When orthorhombic Zr2In [Cmcm, no. 63] is calculated with HSE06, the volume is 22 Å³ per atom.
We ran MACE-MPA-0 (machine-learned potential) on orthorhombic TiTaVNbO8 [Pmm2, no. 25] and found that its volume is 19 Å³ per atom.
When orthorhombic Cd3Se2Te [Imm2, no. 44] is calculated with r²SCAN, the volume is 31 Å³ per atom.
We ran MACE-MPA-0 (machine-learned potential) on W2Ru3Ni [P1] and found that its volume is 14 Å³ per atom.
We ran HSE06 on tetragonal Cs3H2F [I4/mmm, no. 139] and found that its volume is 31 Å³ per atom.
When tetragonal ZrRh5In4 [P4/mmm, no. 123] is calculated with PBEsol, the volume is 16 Å³ per atom.
When monoclinic HfZrW4O16 [C2/m, no. 12] is calculated with PET-MAD-S 1.6+D3(BJ) (machine-learned potential) (remark: doubtful: it relaxed to a cell whose proportions differ from the given one's by over 8%), the volume is 15 Å³ per atom.
We ran LDA on Li4MgCdCo2N4 [Pm] (remark: not the ground state) and found that its volume is 10 Å³ per atom.
We ran PET-OMAD-S (machine-learned potential) on tetragonal Rb2CdCl2Br2 [I4/mmm, no. 139] and found that its volume is 33 Å³ per atom.
We ran MACE-MPA-0 (machine-learned potential) on cubic MnTiF6 [Fm-3m, no. 225] and found that its volume is 16 Å³ per atom.
We ran MACE-MPA-0 (machine-learned potential) on tetragonal Pb4SnSe3Te2 [I4mm, no. 107] and found that its volume is 32 Å³ per atom.
We ran PBEsol on orthorhombic Mg10SeSTe8 [C222, no. 21] and found that its volume is 31 Å³ per atom.
We ran PBEsol on ScMnFeCoC [Pmmm] and found that its volume is 11 Å³ per atom.
When Mg3CdAsSe2I [P1] is calculated with r²SCAN, the volume is 29 Å³ per atom.
We ran PET-MAD-S 1.6 (machine-learned potential) on orthorhombic Hf2Sb [Fmmm, no. 69] and found that its volume is 22 Å³ per atom.
When hexagonal Zr3PdPtNiAl3 [P-6, no. 174] is calculated with PBEsol, the volume is 17 Å³ per atom.
When tetragonal TaWMo [I4mm, no. 107] is calculated with r²SCAN, the volume is 16 Å³ per atom.
When trigonal MoVC2 [P-3m1, no. 164] is calculated with PBEsol, the volume is 10 Å³ per atom.
We ran LDA on γ′-GaSe [R-3m] and found that its volume is 24 Å³ per atom. When GaSe (P63/mmc) is measured, the volume is 24.24 Å³/atom (diffraction).
When Mg4AsSe2I [I-4] is calculated with PBEsol, the volume is 28 Å³ per atom.
We ran PET-OMat-S (machine-learned potential) on cubic FeW3 [Fm-3m, no. 225] and found that its volume is 15 Å³ per atom.
We ran r2SCAN+rVV10 on monoclinic Ca2MgTl4Al2 [C2/m, no. 12] and found that its volume is 25 Å³ per atom.
We ran PBEsol on monoclinic Ge6Sn3SiC6 [Pm, no. 6] and found that its volume is 16 Å³ per atom.
When orthorhombic ZnHg3S2TeSe [Imm2, no. 44] is calculated with PBEsol, the volume is 27 Å³ per atom.